First-principles data

DFT (r2SCAN) run on Sc2ZnGeN4 in I-4 (remark: without LO-TO splitting) finished: highest zone-center phonon frequency = 700 cm-1
PBEsol+D3(BJ) run on Ag2SbAlSe4 in I-4, no. 82 (remark: without LO-TO splitting) finished: highest zone-center phonon frequency = 353 cm-1
DFT-PBEsol run on ullmannite-type IrSbS (remark: without LO-TO splitting) finished: highest zone-center phonon frequency = 355 cm-1
DFT (r2SCAN) run on Ag2CuSbSe4 in I-42m, no. 121 (remark: without LO-TO splitting) finished: highest zone-center phonon frequency = 215 cm-1
DFT-PBEsol run on Ag2HgGeS2Te2 in C2, -4.5% uniaxial strain along [010] (remark: without LO-TO splitting) finished: highest zone-center phonon frequency = 349 cm-1
DFT (r2SCAN) run on ilmenite-type MgGeO3 in R-3, -3% uniaxial strain along [0001], other dimensions held (remark: without LO-TO splitting) finished: highest zone-center phonon frequency = 742 cm-1; vs measured: unstrained MgGeO3 (R-3): highest zone-centre phonon 722 cm⁻¹ (powder, Raman and infrared spectroscopy)
DFT-PBEsol run on YAl in Cmcm, no. 63 (remark: without LO-TO splitting) finished: highest zone-center phonon frequency = 318 cm-1
PET-OMAD-S (machine-learned potential) run on BeMg3S4 in I-42m, no. 121 (remark: without LO-TO splitting) finished: highest zone-center phonon frequency = 495 cm-1
optB88-vdW run on ScHfMo4 in F-43m, no. 216 (remark: without LO-TO splitting) finished: highest zone-center phonon frequency = 330 cm-1
DFT (r2SCAN) run on W3Fe5 in P4/mmm, no. 123, at 3 GPa (remark: without LO-TO splitting) finished: highest zone-center phonon frequency = 316 cm-1
r2SCAN+D3(BJ) run on C2ClNO in P-1, at 6 GPa (remark: without LO-TO splitting) finished: highest zone-center phonon frequency = 2321 cm-1
PET-OMAD-S (machine-learned potential) run on In2Al3N4As in R3m, no. 160 (remark: without LO-TO splitting) finished: highest zone-center phonon frequency = 743 cm-1
DFT-PBEsol run on Ba2Pd in I4/mmm, no. 139 (remark: without LO-TO splitting) finished: highest zone-center phonon frequency = 102 cm-1
DFT-PBEsol run on B3N2As in I-4m2, no. 119, at 5 GPa (remark: without LO-TO splitting) finished: highest zone-center phonon frequency = 1007 cm-1
MACE-MPA-0 (machine-learned potential) run on K2NiF2Br2 in C2/m, no. 12 (remark: without LO-TO splitting) finished: highest zone-center phonon frequency = 400 cm-1
DFT-PBEsol run on Cs2NaLiTe2 in P-4m2, no. 115 (remark: without LO-TO splitting) finished: highest zone-center phonon frequency = 260 cm-1
DFT (r2SCAN) run on Ta4NbW in C2/m, no. 12, -0.8% biaxial strain parallel to (010) (remark: without LO-TO splitting) finished: highest zone-center phonon frequency = 213 cm-1
DFT-PBEsol run on CsLiGeF6 in P312, no. 149, +1.5% biaxial strain parallel to (0001) (remark: without LO-TO splitting) finished: highest zone-center phonon frequency = 580 cm-1
r2SCAN+D3(BJ) run on BaHOI in P63mc (remark: without LO-TO splitting) finished: highest zone-center phonon frequency = 3726 cm-1
DFT-PBEsol run on Sr2CaSnTe4 in P2/m, no. 10 (remark: without LO-TO splitting) finished: highest zone-center phonon frequency = 180 cm-1
DFT (r2SCAN) run on Cu2InAlSe4 in I-4, no. 82, -0.75% biaxial strain parallel to (001) (remark: without LO-TO splitting) finished: highest zone-center phonon frequency = 344 cm-1
hybrid DFT (HSE06) run on CuAuAg4 in C2/m, no. 12 (remark: without LO-TO splitting) finished: highest zone-center phonon frequency = 170 cm-1
DFT (r2SCAN) run on BeMg4S4Te in R3m, no. 160 (remark: without LO-TO splitting) finished: highest zone-center phonon frequency = 602 cm-1
DFT-PBEsol run on CdO in R3m (remark: without LO-TO splitting) finished: highest zone-center phonon frequency = 443 cm-1; vs measured: CdO (rocksalt, Fm-3m): highest zone-centre phonon 262 cm⁻¹ (infrared measurements)